DFT-PBEsol predicts that BaSrCu₃O₅ (space group Amm2) (ε_biax = -2% in the (001) plane) (remark: without LO-TO splitting) has a top zone-centre optical mode of 574 cm⁻¹.
HSE12s+SOC gives WCoGe (space group P6₃mc) an atomic volume of 13.4 A^3/atom.
TM predicts that Sn2PAs (space group R3m) has a calculated band gap E_g of 0.56 eV.
DFT-HSE06 gives NiIrCo₂ (space group F222) a magnetization M of 1.47 Bohr magnetons per atom.
MACE-MPA-0 (machine-learned potential) gives ZnAl₅ (space group P-1) (remark: doubtful) an atomic volume of 16.3 A^3/atom.
Measurements on unstrained InN (P63mc) find a volume of 15.39 Å³/atom (diffraction). SCAN0 predicts that InN (space group F-43m) (+1.6% biaxial strain in the (001) plane) has an atomic volume of 15.4 A^3/atom.
DD-r2SCANH gives Cs3ScF6 (space group I4/m) a calculated band gap E_g of 11.52 eV.
rMS-RPBEl predicts that W₂Nb (space group Cmcm) (ε_biax = -2.4% in the (100) plane) has a density of electronic states g(E) within roughly 0.2 eV on either side of the Fermi level of 0.414 states/eV per atom.
r2SCAN+SOC gives FeBe3 (space group P4/mmm) (+1.6% uniaxial strain along [110], other dimensions held) (remark: not the ground state) a density of electronic states g(E) within roughly 0.4 eV on either side of the Fermi level of 0.394 states/eV per atom, a largest local magnetic moment (spin contribution) of 1.636 μB and a maximum magnitude of the site-projected orbital moment of 0.027 μB.
r2SCAN+D3(BJ) predicts that K₂YBiS₄ (space group P2/m) has a ΔE_f of -1.66 eV per atom.
In the lab, NaNO2 (Imm2) shows a volume of 13.92 Å³/atom (diffraction). DFT-HSE06 gives sodium nitrite (space group C2) (remark: doubtful: it relaxed to a cell whose proportions differ from the given one's by over 8%) an atomic volume of 13.7 A^3/atom.
PET-OMat-S (machine-learned potential) predicts that LiLu₂RuO₆ (space group P2₁/c) (-0.8% [010] uniaxial strain) (remark: without LO-TO splitting) has a top zone-centre optical mode of 661 cm⁻¹.
DFT-HSE06 predicts that sodium cadmium phosphate (space group I-4) has a calculated direct band gap of 5.495 eV.
HISS gives Al6PAs4Sb (space group P3m1) an electron effective mass of 0.37 m_e.
DFT-PBEsol gives LuInC₃N₆ (space group R3) a hole effective mass (harmonic mean over directions) of 1.600 m_e, a G_H of 25.36 GPa, a polycrystalline Young's modulus (Hill) of 66.49 GPa, a highest Gamma-point phonon wavenumber of the calculated cell of 2077 cm⁻¹, a mixing energy relative to Lu₂C₃N₆ and In₂C₃N₆ in the R32 structure of 2.336 meV atom⁻¹ and a Poisson's ratio (Hill) of 0.311.
DFT-r2SCAN gives PtCuAg₂ (space group P4mm) a bulk resistivity × MFP, basal plane of 8.832 10⁻¹⁶ Ω m² and a c-axis resistivity–mean free path product of 12.53 10⁻¹⁶ Ω m².
DFT-PBEsol gives HfTaSi2CGe3 (space group Cm) a K_0 of 107 GPa.
WC predicts that cubic rubidium magnesium chloride (ε_biax = +0.5% in the (110) plane) has an E(ε) − E(0) of 0.267 meV atom⁻¹ and a mean in-plane stress (negative in compression) of 0.317 GPa.
DFT-r2SCAN predicts that ScSnIO₆ (space group P312) (under biaxial strain of +2.4% in the (0001) plane, other dimensions fixed) has an average nearest-neighbor distance of 2.005 Å, a shortest O–neighbor distance in the first coordination shell of 1.905 Å and a maximum distance from O to its first-shell neighbors of 2.145 Å.
TM gives Sn₅S₂Se₂Te (space group R3m) (remark: doubtful: the gap is so narrow that the bands may be inverted) a hole effective mass (harmonic mean over directions) of 0.145 m_e.
SevenNet-0 (machine-learned potential) predicts that Mg₅Se₄Te (space group R3m) has an elastic stiffness c44 of 14.36 GPa, a Poisson's ratio (Hill) of 0.324, a polycrystalline longitudinal elastic wave velocity v_l of 4.446 km/s, a S-wave velocity of the polycrystalline material of 2.269 km/s and a Debye temperature Θ_D from the average sound velocity of 248.4 K.
DFT-HSE06 gives Mg2ZnHgS4 (space group P-42m) a mass per unit volume of 4.047 g/cm³, an average nearest-neighbor distance of 2.412 Å, a cell length a of 5.690 Å, a c lattice constant of 5.613 Å and an average distance from the Mg site to its 4 nearest neighbors of 2.449 Å.
TPSS gives Sc₄As₃Se (space group Pm-3m) an atomic volume of 20.4 A^3/atom.
DFT-HSE06 gives TiRh₃ (space group Pm-3m) (+3% [111] uniaxial strain) a density of electronic states g(E) within roughly 0.2 eV on either side of the Fermi level of 0.610 states/eV per atom, an average Fermi velocity of 5.496 10⁵ m/s, an E(ε) − E(0) of 16.37 meV atom⁻¹ and a uniaxial tensile stress (negative in compression) of 12.48 GPa.